Calculated properties

compound	space group	system	expt.	functional	remark	result
In<sub>5</sub>NP<sub>2</sub>Sb<sub>2</sub>	R3m, No. 160	(11-20) face, film 4.2 angstroms in thickness	-	rev-vdW-DF2	doubtful: it includes the strain energy of another functional's geometry	surface energy 0.34 J/m²
ScHf<sub>3</sub>N<sub>2</sub> (scandium hafnium nitride)	P-3m1, No. 164	neutral Sc on the Hf site (Sc<sub>Hf</sub>), 36-atom simulation cell, with respect to the elemental phases	-	vdW-DF2	doubtful: it includes the strain energy of another functional's geometry	formation energy -0.11 eV
UBiTe	P4/nmm	(100) surface, 10.9 Å film	-	DFT-PBEsol	-	density of states within about 0.2 eV of the Fermi level 2.442 states/eV per atom; spin polarisation near the Fermi level 96.24 %; largest spin moment on one atom 2.415 μB
Mg<sub>6</sub>Pt<sub>5</sub>Ag intermetallic	P2/m, No. 10	(001) face, film 20.5 angstroms in thickness	-	DFT-PBEsol	-	work function 4.32 eV
Pb<sub>4</sub>SnSSe<sub>4</sub>	C2/m, No. 12	-	-	revTPSS	doubtful: it includes the strain energy of another functional's geometry	formation energy -0.55 eV per atom
La<sub>8</sub>Ge<sub>5</sub>Te	I-4, No. 82	Pb incorporated on the Ge sublattice (Pb<sub>Ge</sub>) (site 1 of 2), substitution level 1/10	-	AM05	doubtful: it includes the strain energy of another functional's geometry	substitution energy 0.66 eV
SrBi<sub>2</sub>O<sub>6</sub> (strontium bismuth oxide)	P-31m, No. 162	-	-	vdW-DF	-	mean electron effective mass 0.37 electron masses
Mg<sub>2</sub>ZrPt<sub>3</sub> intermetallic	P4/mmm, No. 123	neutral Pt vacancy defect (Vac<sub>Pt</sub>) (next to 4 Mg, 4 Pt and 4 Zr), 24-atom simulation cell, with respect to the elemental phases	-	DFT-HSE06	doubtful: it includes the strain energy of another functional's geometry	formation energy 2.69 eV
W4Mo3C7	P-6m2	-	-	DFT-HSE06	-	density of states within about 0.4 eV of the Fermi level 0.129 states/eV per atom; shear modulus (Hill average) 297.9 GPa; Young's modulus (Hill average) 719.6 GPa; elastic constant C11 739.9 GPa; elastic constant C12 259.9 GPa; elastic constant C13 172.5 GPa
Ba2MgSeO6	Fm-3m	(110) surface, 5.6 Å film	-	DFT-PBEsol	-	electron affinity 4.07 eV
Ti<sub>7</sub>VSi<sub>8</sub> (titanium vanadium silicide)	Pmmm, No. 47	Hf incorporated on the Ti sublattice (Hf<sub>Ti</sub>) (site 5 of 5), x_Hf = 14.3%	-	HISS+SOC	-	density of states within about 0.4 eV of the Fermi level 0.376 states/eV per atom
CaNi<sub>2</sub>Ga intermetallic	P6<sub>3</sub>/mmc, No. 194	(10-10) face, film 7.1 angstroms in thickness	-	DFT-r2SCAN	-	surface energy 1.67 J/m²
AuAg<sub>4</sub>In intermetallic	Cmmm, No. 65	(100) face, film 8.2 angstroms in thickness	-	DFT-r2SCAN	-	surface energy 0.96 J/m²
SeO<sub>2</sub>	Pmc2<sub>1</sub>, No. 26	Bi incorporated on the Se sublattice (Bi<sub>Se</sub>) (site 2 of 2), substitution level 1/8	-	rVV10	-	calculated widest gap near the Fermi level 2.597 eV; calculated gap between filled and empty levels 0.275 eV
LaTa<sub>2</sub>Fe<sub>3</sub> intermetallic	P4/mmm, No. 123	(101) face, film 11.6 angstroms in thickness	-	DFT-r2SCAN	-	surface energy 2.42 J/m²
Ag2CdSnS2Se2	C2	Br substituting for Se, 1 in 8	-	DFT-HSE06	-	calculated gap between filled and empty levels 0.000 eV
Ru<sub>5</sub>PdGa<sub>5</sub>Pb intermetallic	C2, No. 5	closely spaced dopants	-	OFR2	doubtful: it includes the strain energy of another functional's geometry	interaction energy of the pair (negative for attraction) -0.071 eV
chalcopyrite ZnGeP<sub>2</sub>	I-42d, No. 122	Ir incorporated on the Ge sublattice (Ir<sub>Ge</sub>), substitution level 1/8	-	DFT-r2SCAN	doubtful	substitution energy 0.75 eV
NiAu<sub>3</sub>As<sub>8</sub> (nickel gold arsenide)	R-3, No. 148	-	-	MACE-MPA-0 (machine-learned potential)	-	bulk modulus 91 GPa
stibnite Sb<sub>2</sub>S<sub>3</sub>	-	-	formation enthalpy = -129.7 kJ/mol (powder, 298 K, direct synthesis calorimetry)	PBEsol+D3(BJ)	doubtful: it includes the strain energy of another functional's geometry	formation energy -0.42 eV per atom
Zr<sub>4</sub>NS	I4<sub>1</sub>md, No. 109	(100) face, film 7.9 angstroms in thickness	-	DFT-r2SCAN	-	work function 3.22 eV
ordered GaP<sub>0.75</sub>Sb<sub>0.25</sub>	Cm, No. 8	-	-	DFT-HSE06	-	calculated smallest direct gap 1.034 eV
Ba2OsH6	Fm-3m	(111) surface, 18.4 Å film	-	WC	doubtful: it includes the strain energy of another functional's geometry	surface energy 0.42 J/m²
Zn4SSeTe2	I-4	-	-	DFT-r2SCAN	-	lattice constant a 5.824 Å; lattice constant c 11.61 Å